{"formula": "TbNi4Si", "sg": "Cmmm", "case": "interstitial H", "xc": "r2SCAN meta-GGA", "remark": "4f moments left out", "binding energy (BE) of one additional H atom [eV]": 0.21, "ΔV_rel(H_i) [Å3]": 2.7, "change in the cell's net magnetic moment due to a single hydrogen interstitial [Bohr magnetons]": 0.00}
{"formula": "rutile GeO2", "sg": "P42/mnm", "xc": "an optimally tuned hybrid (PBE-based)", "tuned fraction of short-range exact exchange [%]": 26.7, "Wannier function spread (tuning orbital) [Å²]": 0.78}
{"formula": "Sc2SnSb", "sg": "Cmcm", "case": "reaction: uptake_O2", "xc": "the RPA on a reaction (on r2SCAN's orbitals, with some energies from r2SCAN)", "remark": "from its rivals and with the correction of another form of a product", "RPA energy release (−ΔE) for the O₂ uptake reaction [eV per molecule]": 11.21}
{"formula": "Al₅Ge", "sg": "Cmmm", "case": "oxygen interstitial defect", "xc": "r2SCAN meta-GGA", "binding energy (BE) of one additional O atom [eV]": 3.71, "ΔV_rel(O_i) [Å3]": 9.7, "change in the cell's net magnetic moment due to a single oxygen interstitial [Bohr magnetons]": 0.00}
{"formula": "W₄Ta₃La₇O₃₀", "sg": "P1̄", "xc": "HSE06 hybrid DFT", "calculated smallest valence-to-conduction band separation at the same k-point [eV]": 4.96, "calculated E_g (with SOC) [eV]": 4.85}
{"formula": "Bi₂OSe₂", "sg": "P4/nmm", "xc": "HSE06 hybrid DFT", "calculated smallest valence-to-conduction band separation at the same k-point [eV]": 1.11, "calculated E_g (with SOC) [eV]": 0.46}
{"formula": "Zr₂La₂O₇ pyrochlore", "experimental value": "volume = 14.35 Å³/atom (diffraction)", "xc": "HSE06 hybrid DFT", "average volume per atom [Å3/atom]": 14.2}
{"formula": "Hf₅CSb₃", "sg": "P6₃/mcm", "xc": "r2SCAN meta-GGA", "net magnetic moment μ [μB per atom]": 0.00}
{"formula": "K2Te", "sg": "Fm-3m", "case": "interstitial H", "xc": "the study of a defect (r2SCAN, against HSE06's band edges)", "defect formation energy at mid-gap under the most favorable growth conditions [eV]": 1.86}
{"formula": "In₃Rh₄Nd₂(010) slab", "sg": "C2/m", "xc": "r2SCAN meta-GGA", "vacuum work function [eV]": 3.72}
{"formula": "GaSm₃S₆", "sg": "Pnnm", "xc": "r2SCAN meta-GGA", "calculated density [g/cm^3]": 5.53, "formation energy with respect to competing phases [meV per atom]": 45}
{"formula": "SnPb₄Te₅(101̄10) slab", "sg": "R3̄m", "xc": "the study of adsorption in HSE06+D4 (starting from r2SCAN+rVV10's structures)", "E_ads(O) from HSE06+D4 [eV]": 2.01}
{"formula": "Zn₃Ni₂Zr", "sg": "Imm2", "xc": "r2SCAN meta-GGA", "calculated density [g/cm^3]": 8.14, "formation energy with respect to competing phases [meV per atom]": 21, "cohesive energy [eV atom⁻¹]": 3.55, "density of states at the Fermi level [per eV per atom]": 0.24}
{"formula": "α-Zr(112̄3) slab", "experimental value": "Zr (P63/mmc): work function = 4.05 eV (photoelectric measurement)", "xc": "r2SCAN meta-GGA", "vacuum work function [eV]": 3.29}
{"formula": "TlP", "sg": "F4̄3m", "xc": "r2SCAN meta-GGA", "calculated density [g/cm^3]": 7.08, "cohesive energy [eV atom⁻¹]": 2.59, "density of states at the Fermi level [per eV per atom]": 0.006}
{"formula": "WRh2Zn", "sg": "P4/mmm", "xc": "r2SCAN meta-GGA", "elastic shear modulus [GPa]": 120, "Young's modulus [GPa]": 309}